First-principles data

Experiment gives TlBr (Pm-3m) a bulk modulus of 22.5 GPa (single crystal, 293 K, from single-crystal elastic constants). Calculations on CsCl-type thallium bromide (Pm-3m) with rVV10 yield a K_0 of 27 GPa.
With HSEsol, we obtain for L12 Al3Li an average volume per atom of 16.0 A^3/atom.
Measurements on VCuRb2S4 (Fddd) find a volume of 26.55 Å³/atom (293 K, diffraction). With revPBE+D3, we obtain for VCuRb2S4 (Fddd) an average volume per atom of 25.6 A^3/atom.
With HSE06+D3, we obtain for FeSb2O4 (P42/mbc) (remark: D3 may have made this false) a computed minimum direct band gap of 1.78 eV.
Experiment gives ZrZn2 (Fd-3m) a formation enthalpy of -148 kJ/mol (298 K). Calculations on C15 ZrZn2 (Fd-3m) with r²SCAN+rVV10 yield an E_f of -0.38 eV per atom.
Calculations on chalcopyrite zinc germanium phosphide with revPBE (remark: the highest of several in any direction) yield a ν_LO(Γ) of 374 cm^-1.
As measured, Sn5Cu6 (C2/c) has a formation enthalpy of -0.07293 eV/atom (η', 298 K). With PBE0, we obtain for monoclinic Sn5Cu6 an E_f of -0.01 eV per atom.
Experiment gives Rh3Sc (Pm-3m) a formation enthalpy of -207 kJ/mol (give or take 0.015, by direct synthesis calorimetry). With LAK, we obtain for L12 Rh3Sc an E_f of -0.63 eV per atom.